Task: estimate the PET-OMAD-S (machine-learned potential) result for Cd4ZnS2Se3 (Imm2).
Answer: lowest optical phonon at the zone centre (negative if imaginary) 32.34 cm⁻¹

In the lab, TlCl (Fm-3m) shows a density of 6.37 g/cm³ (NaCl structure). In the lab, TlCl (Fm-3m) shows a = 6.3 Å (film).
Q: What does PBE give for thallium chloride (Fm-3m)?
A: The lattice constant a is 6.519 Å, the density is 5.750 g/cm³, the mean distance to the nearest neighbour is 3.259 Å and the shortest distance between two atoms is 3.259 Å.

Experiment gives CoSi (P213) a formation enthalpy of -95 kJ/mol (give or take 0.021, at 298 K, by Knudsen effusion mass spectrometry).
Q: What does SCAN give for FeSi-type cobalt monosilicide (remark: doubtful: it includes the strain energy of another functional's geometry)?
A: The formation energy is -0.57 eV/atom.

Q: What does PBE0@PBE give for the (11-20) surface of Al2CS (R3m) (6.9 Å slab)?
A: The calculated smallest direct gap is 2.704 eV.

Task: estimate the PBE+D3(BJ) result for Bi2Sb2Se3S3 (Cm).
Answer: volume 25.8 Å³/atom

Q: What does optB86b-vdW give for the (100) surface of K2Au3 (Immm) (7.3 Å slab) (remark: doubtful: it includes the strain energy of another functional's geometry)?
A: The surface energy is 0.55 J/m2.

Task: estimate the optB86b-vdW result for the (100) surface of cotunnite (PbCl2) (Pnma) (7.5 Å film).
Answer: electron affinity 3.10 eV

Q: What does HSEsol give for Pb2TiSnO6 (Fm-3m)?
A: The calculated band gap is 4.10 eV.

Q: What does PBEsol give for the V_{Pt}^{×} defect (site 1 of 2) in Fe12Pt3Pd (I4/mmm) (32-atom supercell)?
A: The mean outward shift of the defect site's first shell of neighbours is -0.065 Å and the largest shift of a host atom is 0.082 Å.

Task: estimate the rev-vdW-DF2 result for the As_{S} defect in WMoSSe3 (P3m1) (substitution level 1/4).
Answer: calculated widest gap near the Fermi level 0.463 eV and calculated gap between filled and empty levels 0.000 eV

Task: estimate the rev-vdW-DF2 result for TiSn3S4Te4 (R3m).
Answer: density of states within about 0.4 eV of the Fermi level 0.393 states/eV per atom

Task: estimate the HSEsol result for the (100) surface of YSc2InN4 (I4/mmm) (9.3 Å film) (remark: doubtful: the k-points may have missed a band edge, or a crossing of bands).
Answer: calculated band gap 2.08 eV

Q: What does LDA (VWN) give for the (110) surface of CuAu-type NiPt (9.6 Å slab) (remark: doubtful: it includes the strain energy of another functional's geometry)?
A: The surface energy is 2.63 J/m2.

Q: What does HSEsol give for the (11-20) surface of Ga3SbAs2 (P3m1) (10.4 Å slab)?
A: The ionization energy is 5.18 eV.

Experiment gives GeSe (orthorhombic layered, Pnma) an ionisation energy of 5.48 eV (XPS).
Q: What does r2SCAN give for a sheet of α-GeSe (Pnma) (4 layers)?
A: The ionization energy is 4.71 eV.

Q: What does PBEsol give for the (11-20) surface of NbVN2 (P3m1) (7.7 Å slab)?
A: The calculated band gap is 0.00 eV.